Computed values

According to DFT (PBEsol), BaCO3 (R3m, no. 160) (under biaxial strain of +1% in the (0001) plane) has a V/N of 14.8 A^3/atom. When unstrained BaCO3 (Pnma) is measured, the volume is 15.23 Å³/atom (diffraction).
At the PBEsol+D3(BJ) level, GaAl2NP2 (Imm2, no. 44) (1.5 GPa) shows a V/N of 16.3 A^3/atom.
At the OFR2 level, SiSn (R-3m, no. 166) ([0001] axis strained uniaxially by -1%) shows a V/N of 26.6 A^3/atom.
At the HSE06 hybrid DFT level, InGa2AlSb4 (P-42m) (-1% biaxial strain in the (001) plane) shows a V/N of 30.2 A^3/atom.
According to r2SCAN meta-GGA, Al2CS (I-42d, no. 122) has a V/N of 15.2 A^3/atom.
At the HSE06 hybrid DFT level, NbZrTa2Si2 (Fmm2, no. 42) shows a V/N of 16.7 A^3/atom.
At the DFT (PBEsol) level, PbSn (Pmna, no. 53) shows a V/N of 38.0 A^3/atom.
At the HSE06 hybrid DFT level, Mg2CdZnS4 (I-42m, no. 121) shows a V/N of 22.6 A^3/atom.
According to HSE06 hybrid DFT, Ga2Al3P2Sb3 (R3m, no. 160) (1.5 GPa) has a V/N of 24.9 A^3/atom.
According to AM05, Hf2Zr2O (P4/mmm, no. 123) has a V/N of 17.9 A^3/atom.
According to DFT (PBEsol), K2MgCdSb2 (P-4m2) has a V/N of 31.1 A^3/atom.
At the HSE06 hybrid DFT level, KNa3Cu2As2 (Pm, no. 6) shows a V/N of 23.1 A^3/atom.